Computed values

SevenNet-0 (machine-learned potential) predicts that PdNb2Se6 (C2/m) (remark: doubtful: it includes the strain energy of another functional's geometry) has a heat of formation of -0.60 eV/atom.
r2SCAN+D3(BJ) gives Ta2Mo2S7Te (P3m1) (-0.5% uniaxial strain along [1-100]) a DOS within ~0.4 eV of E<sub>F</sub> of 0.349 states/eV per atom, an E<sub>strained</sub> − E<sub>unstrained</sub> of 0.325 meV atom⁻¹ and an applied uniaxial stress (σ > 0 for tension) of -0.934 GPa.
PBEsol gives ordered CdSn<sub>0.5</sub>Ge<sub>0.5</sub>As<sub>2</sub> (Ama2, no. 40) a mean atomic volume of 26.7 Å^3/atom.
MS0 gives In<sub>2</sub>Al<sub>3</sub>N<sub>3</sub>P<sub>2</sub> (R3m, no. 160) a mean atomic volume of 16.0 Å^3/atom.
HSE06 gives ordered HgS<sub>0.4</sub>Te<sub>0.6</sub> (I-4m2, no. 119) a calculated band gap E<sub>g</sub> of 0.00 eV.
PET-OMAD-S (machine-learned potential) predicts that NbPtGa (P-62m) has a VRH shear modulus G of 55.78 GPa, a VRH Young's modulus of 152.4 GPa, an elastic stiffness coefficient c<sub>11</sub> of 283.1 GPa, an elastic stiffness coefficient c<sub>12</sub> of 167.5 GPa, an elastic stiffness coefficient c<sub>13</sub> of 171.7 GPa and an elastic stiffness coefficient c<sub>33</sub> of 184.7 GPa.
mBEEF predicts that ZrVSi<sub>2</sub>O<sub>7</sub> (C2, no. 5) (ferromagnetically ordered) has a net magnetization of 0.27 μB per atom.
SCAN+rVV10 predicts that InBP<sub>2</sub> (P3m1, no. 156) (ε<sub>biax</sub> = -1.5% in the (0001) plane) has a DOS within ~0.2 eV of E<sub>F</sub> of 0.125 states/eV per atom.
r2SCAN gives Nb<sub>12</sub>WO<sub>33</sub> (C2, no. 5) a mean atomic volume of 13.9 Å^3/atom.
EV93 gives ordered Ba<sub>0.25</sub>Ca<sub>0.75</sub>Se (Imma, no. 74) a m<sub>e</sub>* of 0.47 m_0.
HSE06 predicts that GaSbSeTe<sub>2</sub> (C2, no. 5) has a calculated band gap E<sub>g</sub> of 0.00 eV.
GFN1-xTB (tight binding) predicts that a sheet of WMo2ReS8 has a DOS within ~0.2 eV of E<sub>F</sub> of 0.324 states/eV per atom.
rev-vdW-DF2 predicts that Li<sub>2</sub>InNiF<sub>8</sub> (Cmmm, no. 65) has a mean atomic volume of 11.3 Å^3/atom.
PBEsol predicts that SrTl<sub>2</sub>As<sub>2</sub> (R-3m, no. 166) has a heat of formation of -0.40 eV/atom.
PBEsol gives Pb<sub>2</sub>MnNSb (P4/mmm, no. 123) (at the lattice parameters of Pb<sub>2</sub>CaNSb) a net magnetization of 0.97 μB per atom.
HSE06+D3 gives C<sub>4</sub>H<sub>5</sub>N<sub>3</sub>O<sub>2</sub> (P1, no. 1) a calculated direct band gap of 3.386 eV and a hole conductivity effective mass (directional harmonic mean) of 1.698 m_0.
PBEsol predicts that Ba2Rh2Zn (R-3m) (+1.6% biaxial strain in the (10-10) plane, other dimensions held) has an E<sub>strained</sub> − E<sub>unstrained</sub> of 2.265 meV atom⁻¹ and a mean in-plane normal stress in the tension-positive convention of 0.827 GPa.
r2SCAN gives MgHf<sub>3</sub>Pt<sub>2</sub> (P4/mmm, no. 123) a ρ of 14.05 g/cc, a ⟨d<sub>NN</sub>⟩ of 2.877 Å, an a-axis lattice constant of 3.487 Å, a unit-cell parameter c of 9.231 Å and an average Hf-site bond length (first coordination sphere) of 3.078 Å.
r2SCAN+D3(BJ) predicts that W<sub>3</sub>ZrS<sub>7</sub>Te (P3m1, no. 156) (ε<sub>biax</sub> = -1.6% in the (0001) plane) has an a-axis lattice constant of 3.249 Å, a unit-cell parameter c of 25.28 Å, a ρ of 7.147 g/cc, a ⟨d<sub>NN</sub>⟩ of 2.462 Å, a min. S–1NN distance of 2.403 Å and a longest S–X distance (X = first-shell neighbor) of 2.502 Å.
MACE-MPA-0 (machine-learned potential) predicts that φ-AgIn<sub>2</sub> has a mean atomic volume of 23.3 Å^3/atom. Experimentally, it has a volume of 22.17 Å³/atom (diffraction).
PBEsol predicts that PbO<sub>2</sub> (I4<sub>1</sub>/amd, no. 141) has a DOS within ~0.2 eV of E<sub>F</sub> of 0.517 states/eV per atom.
HSE06 predicts that SrSnO<sub>3</sub> (Imma, no. 74) (under uniaxial strain of +2.4% in the [010] direction) has a longest Sn–X distance (X = first-shell neighbor) of 2.099 Å and an average transverse strain of -0.551 %.
rev-vdW-DF2 gives AlB2N3 (Cm) (at 1.5 GPa) (remark: doubtful) a hole conductivity effective mass (directional harmonic mean) of 1.090 m_0.
HSE06 predicts that CsS<sub>3</sub>Br (R3m, no. 160) has a calculated band gap E<sub>g</sub> of 2.60 eV.